Calculated properties

Q: What does vdW-DF3-opt1 give for NiYGe2 [Amm2, no. 38]?
A: The density of states within about 0.2 eV of the Fermi energy is 0.511 states/eV per atom and the Fermi-surface average of vF is 3.624 10⁵ m/s.

Q: What does r2SCAN give for Zn2AgHf [F-43m, no. 216]?
A: The density of states within about 0.2 eV of the Fermi energy is 0.328 states/eV per atom, the Fermi-surface average of vF is 7.346 10⁵ m/s, the Drude plasma energy ħω_p averaged over directions is 5.521 eV and the ρ0λ averaged over transport directions is 12.55 10⁻¹⁶ Ω m².

Q: What does MS1 give for Pt3SSe2Te3 [P3m1] (+2% uniaxial strain along [1-100]) (remark: doubtful)?
A: The density of states within about 0.2 eV of the Fermi energy is 0.305 states/eV per atom.

Q: What does PBEsol give for MgZrPdAg [F-43m]?
A: The density of states within about 0.2 eV of the Fermi energy is 0.775 states/eV per atom, the Fermi-surface average of vF is 4.005 10⁵ m/s, the G_Hill is 34.37 GPa, the Hill Young's modulus EH is 94.03 GPa, the second-order elastic constant C11 is 148.4 GPa and the second-order elastic constant C12 is 104.0 GPa.

Task: estimate the PBEsol+SOC result for ordered LaIn0.5Ga1.5Al2 [Amm2, no. 38] (+1.6% uniaxial strain along [001]).
Answer: density of states within about 0.2 eV of the Fermi energy 0.507 states/eV per atom

Q: What does WC give for L12 SnNi3 [Pm-3m, no. 221] (+0.8% uniaxial strain along [001])?
A: The density of states within about 0.2 eV of the Fermi energy is 0.696 states/eV per atom and the Fermi-surface average of vF is 1.465 10⁵ m/s.

Q: What does HSE06 give for MoAg3 [Pmmm]?
A: The density of states within about 0.2 eV of the Fermi energy is 0.386 states/eV per atom.

Task: estimate the HSE06 result for HfTiSb [I4mm, no. 107] (on the lattice of TiNbSb).
Answer: density of states within about 0.2 eV of the Fermi energy 0.744 states/eV per atom and Fermi-surface average of vF 2.771 10⁵ m/s

Q: What does r2SCAN+rVV10 give for Mo2CrTa3 [P4/mmm, no. 123]?
A: The density of states within about 0.2 eV of the Fermi energy is 0.813 states/eV per atom.

Task: estimate the HSE06 result for rhombohedral Bi [R-3m] (+1.6% biaxial strain in the (11-20) plane).
Answer: density of states within about 0.2 eV of the Fermi energy 0.053 states/eV per atom, E(ε) − E(0) 3.410 meV/atom and average in-plane stress (tensile positive) 0.900 GPa

Q: What does WC give for PdFe4V [F-43m, no. 216] (on the lattice of NbFe4Pd) (remark: doubtful)?
A: The density of states within about 0.2 eV of the Fermi energy is 1.060 states/eV per atom, the spin polarization around the Fermi energy is -19.13 % and the maximum spin magnetic moment on a single atom is 2.134 μB.

Q: What does LDA (VWN) give for cubic MoBaO3 (+1% uniaxial strain along [001])?
A: The density of states within about 0.2 eV of the Fermi energy is 0.381 states/eV per atom.

Q: What does HSE06 give for Al4Cu2RuIr [Cmm2, no. 35]?
A: The density of states within about 0.2 eV of the Fermi energy is 0.280 states/eV per atom.

Task: estimate the r2SCAN result for PdY [Cmcm, no. 63].
Answer: density of states within about 0.2 eV of the Fermi energy 0.650 states/eV per atom, Fermi-surface average of vF 4.851 10⁵ m/s, Drude plasma energy ħω_p averaged over directions 4.792 eV and ρ0λ averaged over transport directions 12.38 10⁻¹⁶ Ω m²

Q: What does r2SCAN+rVV10 give for OsGaOCl4 [C2/m]?
A: The density of states within about 0.2 eV of the Fermi energy is 0.286 states/eV per atom.

Q: What does r2SCAN give for Zr2Nb3Sc [P-62m, no. 189]?
A: The density of states within about 0.2 eV of the Fermi energy is 1.178 states/eV per atom.

Q: What does SOGGA11 give for VMo3N4 [P-6m2] (+2.4% shear strain between [0001] and [1-100])?
A: The density of states within about 0.2 eV of the Fermi energy is 0.370 states/eV per atom.

Q: What does rev-vdW-DF2 give for Ga2PN [P4/mmm, no. 123]?
A: The density of states within about 0.2 eV of the Fermi energy is 0.447 states/eV per atom and the Fermi-surface average of vF is 5.295 10⁵ m/s.

Q: What does PBEsol give for Pd2Sc3Mg [P4/mmm, no. 123]?
A: The density of states within about 0.2 eV of the Fermi energy is 0.840 states/eV per atom, the G_Hill is 37.52 GPa, the Hill Young's modulus EH is 97.37 GPa, the second-order elastic constant C11 is 143.4 GPa, the second-order elastic constant C12 is 76.22 GPa and the second-order elastic constant C13 is 59.27 GPa.

Q: What does PBEsol give for Ag2SnTe3 [Imm2]?
A: The density of states within about 0.2 eV of the Fermi energy is 0.156 states/eV per atom, the G_Hill is 12.96 GPa, the Hill Young's modulus EH is 35.51 GPa, the Poisson's ratio νH in the Hill approximation is 0.370, the polycrystalline longitudinal sound velocity is 3.201 km/s and the polycrystalline transverse sound velocity is 1.454 km/s.

Task: estimate the N12 result for TiNbMoZn [P4mm].
Answer: density of states within about 0.2 eV of the Fermi energy 0.876 states/eV per atom, Fermi-surface average of vF 2.823 10⁵ m/s, G_Hill 41.02 GPa, Hill Young's modulus EH 113.1 GPa, second-order elastic constant C11 249.0 GPa and second-order elastic constant C12 135.6 GPa

Q: What does HSE06 give for ZnV4C2P [P-6m2, no. 187] (on the lattice of V4AlC2P)?
A: The density of states within about 0.2 eV of the Fermi energy is 0.313 states/eV per atom.

Q: What does LDA give for TlIrBe4 [F-43m, no. 216]?
A: The density of states within about 0.2 eV of the Fermi energy is 0.178 states/eV per atom.

Task: estimate the PBEsol result for WO2 [Fm-3m] (+1% biaxial strain in the (001) plane).
Answer: density of states within about 0.2 eV of the Fermi energy 1.362 states/eV per atom, Fermi-surface average of vF 2.052 10⁵ m/s, Drude plasma energy ħω_p averaged over directions 4.446 eV, basal-plane Drude plasma energy ħω_p 4.312 eV, bare c-axis plasma frequency ωp,c 4.702 eV and ρ0λ averaged over transport directions 5.993 10⁻¹⁶ Ω m²

Q: What does r2SCAN+rVV10+SOC give for Co2Mo [Cmcm, no. 63]?
A: The density of states within about 0.2 eV of the Fermi energy is 1.013 states/eV per atom.

Task: estimate the r2SCAN result for Fe2BaC2 [I4/mmm, no. 139] (-1.5% biaxial strain in the (001) plane).
Answer: density of states within about 0.2 eV of the Fermi energy 0.753 states/eV per atom, E(ε) − E(0) 6.988 meV/atom and average in-plane stress (tensile positive) -5.171 GPa

Task: estimate the PBEsol result for tetragonal perovskite SRO [I4/mcm, no. 140] (-2% uniaxial strain along [001]).
Answer: density of states within about 0.2 eV of the Fermi energy 0.642 states/eV per atom, spin polarization around the Fermi energy -17.91 % and maximum spin magnetic moment on a single atom 0.786 μB
When unstrained SrRuO3 (Pnma) is measured, the ordered moment is 1.4 μB (for Ru, neutron powder diffraction).

Q: What does HSE06 give for La4Al2O [I4/mmm]?
A: The density of states within about 0.2 eV of the Fermi energy is 0.512 states/eV per atom, the G_Hill is 26.29 GPa, the Hill Young's modulus EH is 68.15 GPa, the second-order elastic constant C11 is 116.5 GPa, the second-order elastic constant C12 is 38.06 GPa and the second-order elastic constant C13 is 33.55 GPa.

Q: What does PBEsol give for ScTi2B6 [P6/mmm] (on the lattice of ScV2B6)?
A: The density of states within about 0.2 eV of the Fermi energy is 0.177 states/eV per atom.

Q: What does r2SCAN+SOC give for SrMgAu2Ga2 [P-3m1]?
A: The density of states within about 0.2 eV of the Fermi energy is 0.332 states/eV per atom.

Task: estimate the OFR2 result for Ti3ScN4 [Cmmm, no. 65].
Answer: density of states within about 0.2 eV of the Fermi energy 0.387 states/eV per atom

Q: What does HISS give for PtSnGe [F-43m, no. 216] (on the lattice of SnCoGe)?
A: The density of states within about 0.2 eV of the Fermi energy is 0.268 states/eV per atom and the Fermi-surface average of vF is 8.406 10⁵ m/s.